Computed values

At the DFT-r2SCAN level, NbAuAl2 (space group P4/mmm, #123) (+1% biaxial strain in the (100) plane) shows a volume per atom of 16 Å^3/atom.

According to PET-OMAD-S (machine-learned potential), Pb4SnSe3Te2 (space group R3m, #160) has a volume per atom of 30 Å^3/atom.

According to MACE-MPA-0 (machine-learned potential), Na2TiTeO6 (space group Fm-3m) has a volume per atom of 12 Å^3/atom.

According to DFT-r2SCAN, BaNi2Ge2O7 (space group I4/mmm, #139) (remark: not the ground state) has a volume per atom of 11 Å^3/atom.

At the DFT (LDA) level, LaIrZn (space group P-6m2, #187) shows a volume per atom of 21 Å^3/atom.

At the MACE-MPA-0 (machine-learned potential) level, SnSi3GeO9 (space group C2, #5) shows a volume per atom of 12 Å^3/atom.

At the HSEsol level, Mg4Rh3Ni (space group R-3m, #166) shows a volume per atom of 14 Å^3/atom.

According to DFT-PBEsol, Na2TaBiO6 (space group R3) (+0.8% biaxial strain in the (0001) plane) has a volume per atom of 13 Å^3/atom.

At the DFT (LDA) level, copper zinc silicon selenide (space group I-42m, #121) shows a volume per atom of 20 Å^3/atom.

At the PET-OMAD-S (machine-learned potential) level, WV2 (space group Fd-3m, #227) shows a volume per atom of 14 Å^3/atom.

According to PET-OMat-S (machine-learned potential), Cs3KMoWO8 (space group P3m1, #156) has a volume per atom of 23 Å^3/atom.

According to DFT-PBEsol, ZnCd3Te4 (space group P3m1) has a volume per atom of 33 Å^3/atom.

At the SevenNet-l3i5+D3(BJ) (machine-learned potential) level, YZn3InO6 (space group R3m, #160) shows a volume per atom of 14 Å^3/atom.

At the PET-MAD-S 1.6 (machine-learned potential) level, Ag2CdThTe4 (space group P2/m) shows a volume per atom of 29 Å^3/atom.

Measurements on unstrained NbCr2 (Fd-3m) find a volume of 14.13 Å³/atom (diffraction). According to DFT-r2SCAN, C15 NbCr2 (-1.2% uniaxial strain along [110]) has a volume per atom of 14 Å^3/atom.

At the DFT-PBEsol level, Zn4SeS2Te (space group I-4, #82) (+2% biaxial strain in the (100) plane) shows a volume per atom of 22 Å^3/atom.

According to DFT-r2SCAN, RbCsSc2Se4 (space group P-6m2) has a volume per atom of 28 Å^3/atom.

According to DFT-PBEsol, Pd2Si3 (space group P63/mmc, #194) (+2.4% uniaxial strain along [0001]) has a volume per atom of 16 Å^3/atom.

At the DFT-PBEsol level, LaScNi2Sn2 (space group P-3m1, #164) shows a volume per atom of 20 Å^3/atom.

According to PET-OMAD-S (machine-learned potential), BaMgAsBr (space group P4/nmm, #129) has a volume per atom of 28 Å^3/atom.

According to r²SCAN+SOC, NiAlGe (space group F-43m) (at 8 GPa) has a volume per atom of 14 Å^3/atom.

At the PET-MAD-S 1.6 (machine-learned potential) level, MgV4InN2 (space group P-6m2) shows a volume per atom of 13 Å^3/atom.

At the DFT-r2SCAN level, Mg2Hg2RhNi (space group C2) shows a volume per atom of 19 Å^3/atom.

According to B3LYP, Ba2LaTaO6 (space group R-3, #148) has a volume per atom of 17 Å^3/atom.